- CrFePtNi [P4mm], constrained to the MoFePtNi lattice: LAK magnetic moment 1.7 μ_B/atom
- MoRu3 [P-6m2], +1.5% uniaxial strain along [11-20]: PET-OMat-S (machine-learned potential) cell volume per atom 14 A^3/atom
- Sr2Cu2SiGe [Pmm2], -1% biaxial strain in the (001) plane: PET-MAD-S 1.6 (machine-learned potential) total energy per atom referenced to zero strain 1.356 meV/atom, mean in-plane stress σ_∥ (positive = tensile) -0.948 GPa
- zinc-blende InP [F-43m], +1% biaxial strain in the (001) plane: PBE cell volume per atom 27 A^3/atom; vs experimental value: unstrained InP (F-43m): volume 25.41 Å³/atom (diffraction)